Computed values

crystal & space group & case & method & remark & result & experiment \\
\hline
Y3IrPd2Al3 & P-62m & - & DFT-PBEsol & - & C33 143.7 GPa; C44 46.79 GPa; Poisson's ratio from the Hill-averaged bulk and shear moduli 0.366; longitudinal acoustic velocity (polycrystalline average) 4.575 km s⁻¹; aggregate shear-wave velocity VS 2.101 km s⁻¹; Debye temperature from elastic wave velocities 263.1 K & - \\
Ca2SnS3 & P-3m1 & - & DFT (LDA) & - & CBM effective mass 0.51 mₑ & - \\
Ba6HfO8 & Fm-3m & at 2 GPa & DFT-HSE06 & - & theoretical energy gap 3.9 eV & - \\
Hg2Cu3 & C2/m & - & DFT-PBEsol & - & V/N 15 A^3/atom & - \\
Li2PbGeS4 & I-42m & - & DFT-HSE06 & - & unit-cell edge length a 6.507 Å; unit cell dimension c 7.867 Å; density 4.207 g/cm³; avg. NN distance rNN 2.378 Å & a = 6.522, c = 7.76 Å, density = 4.244 g/cm³ (tetragonal, 173 K, calculated from X-ray cell) \\
AuNi2Sn & P4/mmm & - & DFT-HSE06 & - & lowest optical-branch frequency at the BZ center (negative for an imaginary mode) 66.87 cm-1 & - \\
Zr3TaC2N2 & R-3m & -1.5% equibiaxial strain in (0001) & r2SCAN+D3(BJ)-ATM & - & electronic density of states near the Fermi level (within about 0.2 eV) 0.287 states/eV per atom; strain energy Es 9.282 meV/atom; mean in-plane stress (negative in compression) -8.416 GPa & - \\
AlIn3S2Se4 & Cm & - & DFT-HSE06 & - & V/N 33 A^3/atom & - \\
Cu5Si & P-62m & - & DFT-r2SCAN & - & formation enthalpy -0.1 eV atom⁻¹ & - \\
MgCd2Sn & P4/mmm & fixed MgAg2Sn cell & MS1 & - & electronic density of states near the Fermi level (within about 0.2 eV) 0.328 states/eV per atom; mean Fermi speed 12.49 10⁵ m/s & - \\
Ca6Si2SO & C2/m & - & PBEsol+D3(BJ) & - & V/N 23 A^3/atom & - \\
PtPdPb4 & P4/mmm & - & DFT-HSE06 & without LO-TO splitting & ω_max(Γ) 116 cm-1 & - \\